First-principles data

SevenNet-l3i5 (machine-learned potential) predicts that Ag2SbOF5 in Imm2 has a volume of 19.9 Å³/atom. hybrid DFT (HSE06) gives Co2MnSn3 in #65 (under biaxial strain of +2% in the (100) plane) (remark: doubtful: it relaxed to a cell whose proportions differ from the given one's by over 8%) a magnetic moment of 1.22 μB/atom. DFT (r2SCAN) predicts that F6IrZn in #148 has a volume of 12.4 Å³/atom. DFT (LDA) gives As4Te3 in #166 a density of states within about 0.2 eV of the Fermi level of 0.094 states/eV per atom. hybrid DFT (HSE06) predicts that Pd3W in #194 has an elastic constant C33 of 433.9 GPa, an elastic constant C44 of 73.46 GPa, a Poisson's ratio (Hill average) of 0.334, a longitudinal speed of sound in a polycrystal of 5.082 km/s, a transverse speed of sound in a polycrystal of 2.539 km/s and an elastic Debye temperature of 345.9 K. DFT (LDA) gives HfSe2SnTe2 in #164 (-3.6% uniaxial strain parallel to [0001]) a density of states within about 0.2 eV of the Fermi level of 0.192 states/eV per atom. DFT (r2SCAN) gives Rb2Li2ThO4 in C2/m an electron effective mass of 0.49 m_e. DFT (LDA) gives AuCaCu in #44 a volume of 19.0 Å³/atom. DFT (r2SCAN) gives AlGa6La in #123 a resistivity at 300 K of 18.8 μΩ cm. PET-OMat-S (machine-learned potential) predicts that AgPt8 in #139 has a shear modulus (Hill average) of 52.08 GPa, a Young's modulus (Hill average) of 145.0 GPa, an elastic constant C11 of 304.8 GPa, an elastic constant C12 of 164.5 GPa, an elastic constant C13 of 202.8 GPa and an elastic constant C33 of 263.4 GPa. DFT-PBEsol gives Nb2Ta in C2/m (remark: doubtful: it relaxed to a cell whose proportions differ from the given one's by over 8%) a bulk modulus of 191 GPa. EAM (force field) gives Ag2Au in #12 (under biaxial strain of -0.75% in the (001) plane) a volume of 16.9 Å³/atom. PET-OMat-S (machine-learned potential) gives Ge2NSc2Y2 in #139 a lowest optical phonon at the zone centre (negative if imaginary) of 98.94 cm⁻¹. DFT (r2SCAN) predicts that GeMg6O8 in #225 (remark: without LO-TO splitting) has a highest zone-center phonon of 632 cm-1. HISS predicts that N2VZr in #51 has a magnetic moment of 0.29 μB/atom. r2SCAN+D4 gives F6H3KNa2 in #12 a volume of 13.0 Å³/atom. rVV10 gives C2MnN2S2 in #2 a magnetic moment of 0.00 μB/atom. hybrid DFT (HSE06) gives CaF6Re in #148 (under biaxial strain of +2% in the (11-20) plane) a calculated band gap of 4.02 eV. DFT-PBEsol gives BeCd2STe2 in #8 a volume of 26.4 Å³/atom. DFT (r2SCAN) predicts that InTa3 in #123 (+2.4% uniaxial strain parallel to [001]) has a resistivity at 300 K of 28.2 μΩ cm. PET-OMat-S (machine-learned potential) gives InIr2SiSr2 in #99 a lowest optical phonon at the zone centre (negative if imaginary) of 86.17 cm⁻¹. DFT-PBEsol predicts that Na3P2SbSr3 in #189 has a hole mass (harmonic mean over directions) of 0.357 m_e, a shear modulus (Hill average) of 28.18 GPa, a Young's modulus (Hill average) of 67.43 GPa, an elastic constant C11 of 69.17 GPa and an elastic constant C12 of 16.71 GPa. TPSSh gives ordered Ga0.5In0.5N in #31 a calculated smallest direct gap of 0.909 eV. In the lab, Ga0.5In0.5N (alloy, wurtzite, P63mc) shows a band gap of 1.75 eV (film, 295 K, optical absorption). r2SCAN+D3(BJ) gives O4P4Se3 in #38 (remark: doubtful: it includes the strain energy of another functional's geometry) a formation energy of -0.58 eV/atom. TM gives GeSi4Sn in #156 (under 4 GPa pressure) a volume of 21.4 Å³/atom. LAK predicts that CsHI2 in #15 (remark: doubtful: it includes the strain energy of another functional's geometry) has a formation energy of -1.00 eV/atom. PET-OMAD-S (machine-learned potential) gives GeSSe in #24 a volume of 24.9 Å³/atom. DFT-PBEsol gives Mg2Pb3S5 in #166 (remark: doubtful: the gap is so narrow that the bands may be inverted) an electron effective mass of 0.32 m_e. WC predicts that ordered PbSnS0.5Se1.5 in #25 (+1.5% uniaxial strain parallel to [010]) has a volume of 27.6 Å³/atom. DFT (r2SCAN) predicts that BaLa2Zn3 in #123 has a formation energy of -0.27 eV/atom. HSE06+D3(BJ) gives At6Br3LaSc2 in #8 a volume of 36.7 Å³/atom. PET-MAD-S 1.6 (machine-learned potential) predicts that Ti2SnN in R-3m has a lowest optical phonon at the zone centre (negative if imaginary) of 83.33 cm⁻¹.